Q: What does DFT (PBEsol) give for trigonal TiSiO4 [#164]?
A: The calculated minimum direct energy gap is 3.249 eV.

Q: What does HSE06@PBE give for WMoO6 [P4/n] (-2.25% uniaxial strain along [100], other dimensions held)?
A: The calculated minimum direct energy gap is 2.453 eV.

Q: What does DFT (PBEsol) give for cubic Rb2Se (P = 2 GPa)?
A: The calculated minimum direct energy gap is 2.485 eV.

Q: What does GW (G0W0 from PBE) give for hexagonal SnSiC2 [#186] (uniaxial ε_[0001] = -1.5%, ε⊥ = 0)?
A: The calculated minimum direct energy gap is 3.038 eV.

Task: estimate the HSE06@PBE result for trigonal LiCsS2 [#156].
Answer: calculated minimum direct energy gap 2.213 eV

Task: estimate the GLLB-SC result for alpha-Si3N4 (-2.25% equibiaxial strain in (0001)).
Answer: calculated minimum direct energy gap 7.952 eV
When unstrained Si3N4 (P31c) is measured, the optical gap is 5.6 eV (powder, diffuse reflectance edge).

Q: What does HSE06 hybrid DFT give for trigonal GaAl2P2As [#156]?
A: The calculated minimum direct energy gap is 2.635 eV.

Q: What does PBE0@PBE give for orthorhombic Ta2O5 [#65] (+1.5% uniaxial deformation along [010])?
A: The calculated minimum direct energy gap is 5.279 eV.
Measurements on unstrained Ta2O5 (Amm2) find a band gap of 4.0 eV (powder, diffuse reflectance).

Q: What does HSE06@PBE give for rhombohedral AlInO3 [#155] (+0.5% equibiaxial strain in (0001))?
A: The calculated minimum direct energy gap is 4.442 eV.

Task: estimate the GW (G0W0 from PBE) result for orthorhombic B3NP2 [#44].
Answer: calculated minimum direct energy gap 1.896 eV

Q: What does HSE06@PBE give for CdSnO2 [P4mm]?
A: The calculated minimum direct energy gap is 1.490 eV.

Q: What does PBE+D3(BJ) give for orthorhombic BiSbO4 [#65] (+1.6% uniaxial deformation along [010])?
A: The calculated minimum direct energy gap is 1.877 eV.

Q: What does HSE06@PBE give for orthorhombic GaB3N3P [#25] (P = 4 GPa)?
A: The calculated minimum direct energy gap is 2.587 eV.

Task: estimate the PW91 result for orthorhombic SnGeSi2O8 [#47].
Answer: calculated minimum direct energy gap 2.155 eV

Task: estimate the PBE0@PBE result for LuAlO3 [Imma].
Answer: calculated minimum direct energy gap 7.108 eV

Q: What does r2SCAN meta-GGA give for cubic Ga4PN3 [#215] (keeping the Al4PN3 lattice)?
A: The calculated minimum direct energy gap is 0.197 eV.

Q: What does DFT (PBEsol) give for InScO3 [C2/m]?
A: The calculated minimum direct energy gap is 2.938 eV.

Task: estimate the DFT (PBE) result for R-phase FeBiO3 (-0.75% equibiaxial strain in (0001)) (remark: doubtful).
Answer: calculated minimum direct energy gap 1.028 eV

Q: What does HSE06@PBE give for beta-quartz GeO2 [#180] (P = 9 GPa)?
A: The calculated minimum direct energy gap is 5.258 eV.
When GeO2 (rutile, P42/mnm) at ambient pressure is measured, the band gap is 4.6 eV.

Q: What does DFT (PBEsol) give for rock-salt LiCl [Fm-3m] (-1% biaxial strain in the (001) plane)?
A: The calculated minimum direct energy gap is 6.315 eV.
As measured, unstrained LiCl (Fm-3m) has a band gap of 9.4 eV.

Task: estimate the HSE06@PBE result for orthorhombic MoWSTe3 [#26] (biaxially strained by +3% in the (001) plane, cell otherwise fixed) (remark: doubtful: the step to a band edge, which was taken from another method's bands, may not hold here).
Answer: calculated minimum direct energy gap 1.218 eV

Task: estimate the HSE06@PBE result for Ga3AlSb4 [Pmm2] (+1.5% uniaxial strain along [010]).
Answer: calculated minimum direct energy gap 0.838 eV

Task: estimate the HSE06@PBE result for tetragonal SnHfPb2O6 [#123].
Answer: calculated minimum direct energy gap 3.627 eV

Q: What does HSE06@PBE give for orthorhombic Ba2Cs2Cl3I3 [#47] (keeping the Cs2Pb2Cl3I3 lattice)?
A: The calculated minimum direct energy gap is 4.629 eV.